Computed values

* PbGeS3, sheet: DFT-PBEsol ionization energy 5.88 eV
* silver(I) chloride(10-10) slab (P6_3mc, #186), 10.9 Å film: HSE06@PBE ionization energy 7.50 eV; vs measured: AgCl (Fm-3m): ionisation energy = 7.55 eV (UPS)
* InAlZnO4 (R3m), (11-20) surface, 6.6 Å film: HSEsol ionization energy 7.28 eV
* Bi2Te2S, two-dimensional crystal: DFT-r2SCAN ionization energy 5.72 eV
* rutile (titania), (110) surface, 16.2 Å film: DFT-PBEsol ionization energy 7.33 eV; vs measured: ionisation energy = 8.2 eV ((110) face)
* w-BN (P63mc), (10-10) surface, 8.9 Å film: DFT-PBE ionization energy 6.34 eV
* ordered GeS0.2Te0.8(010) slab (Cm, #8), 6.1 Å film: HSE06@PBE ionization energy 4.83 eV
* ordered W0.5Mo0.5S2 (Cm, #8), two-dimensional crystal, 2 layers: PBE+D3(BJ) (remark: doubtful) ionization energy 5.35 eV
* WMoSe3Te (C2/m), sheet, 2 layers: DFT-HSE06 ionization energy 4.96 eV
* zinc-blende SnC (F-43m), (110) surface, 7.1 Å film, hydrogen-capped: HSE06@PBE ionization energy 5.03 eV
* ordered In0.5GaAl0.5S3 (Cm, #8), two-dimensional crystal, 2 layers: HSE06@PBE (remark: doubtful: the k-points may have missed a band edge, or a crossing of bands) ionization energy 7.00 eV
* ordered Sn0.5Ge0.5Se (Pmc2_1, #26), two-dimensional crystal, 3 layers: r²SCAN+rVV10 (remark: doubtful) ionization energy 4.99 eV
* ordered PbS0.5Se0.5, two-dimensional crystal: DFT-HSE06 (remark: doubtful) ionization energy 4.55 eV
* CuGaBr4 (P2/m, #10), two-dimensional crystal, 1 layer: PBEsol+D3(BJ) ionization energy 4.78 eV
* barium telluride, (110)-oriented slab, about 10 Å thick, with Cd for the outermost Ba: WC ionization energy 5.69 eV
* CaSO4 (F-43m), (110) surface, 6.0 Å film: DFT-PBEsol ionization energy 7.33 eV
* GeSi3C3Sn(11-20) slab (R3m, #160), 6.7 Å film: DFT-r2SCAN ionization energy 4.71 eV
* GaN, (110) film, about 10 Å thick: HSE06@PBE ionization energy 6.62 eV
* GaAlO3(11-20) slab (R3c, #161), 9.9 Å film: HSE06@PBE ionization energy 8.41 eV
* GaBP2 (P3m1), (11-20) surface, 8.8 Å film: PBE+D3(BJ) ionization energy 4.98 eV
* SnSi5(010) slab (Imm2, #44), 17.8 Å film, hydrogen-capped: DFT (LDA) ionization energy 4.37 eV
* chalcopyrite ZnGeP2 (I-42d), (110) surface, 9.7 Å film: DFT-PBE ionization energy 5.35 eV
* ordered Mg0.4Cd0.4Hg0.2Te0.2Se0.8(100) slab (C2, #5), 14.5 Å film: HSE06@PBE (remark: doubtful: the cells may differ in a second way, such as a distortion that only some of them made, so their differences needn't come from the stated change) ionization energy 6.25 eV
* ordered Mg0.5Hg0.5S0.75Se0.25(11-20) slab (R3m, #160), 6.3 Å film: DFT-r2SCAN ionization energy 6.06 eV